Computed values

hcp Ba [P63/mmc]; DFT (PBEsol); volumetric mass density 3.909 g/cm^3; average nearest-neighbor distance 4.348 Å; lattice parameter a 4.348 Å; unit-cell edge length c 7.127 Å; shortest Ba–X distance (X any atom) 4.348 Å [experiment: Ba (bcc, Im-3m): density 3.58 g/cm³]
InGaAlP3 [P3m1]; r²SCAN+D3(BJ) (remark: doubtful: it includes the strain energy of another functional's geometry); formation enthalpy -0.51 eV atom⁻¹
Sc4In2SbAs [P4/mmm]; revPBE; formation enthalpy -0.56 eV atom⁻¹
sodium hexafluorophosphate (NaPF6) [Fm-3m]; DFT (PBEsol); atomic volume 15.2 A^3/atom [experiment: volume 13.79 Å³/atom (diffraction)]
BeZn2S2Se [Imm2]; HSE06@PBE; calculated minimum direct band gap 3.792 eV
CsAsI4 [Cmmm], at the lattice parameters of CsScI4; DFT (r2SCAN); calculated minimum direct band gap 1.179 eV
Mg2HfSnO6 [I4/m]; DFT (PBEsol); formation enthalpy -2.43 eV atom⁻¹
CoAg2Cu [Pmm2], P = 6 GPa; DFT (PBEsol); longest Co–X distance (X = first-shell neighbor) 2.748 Å; ΔV/V -3.703 %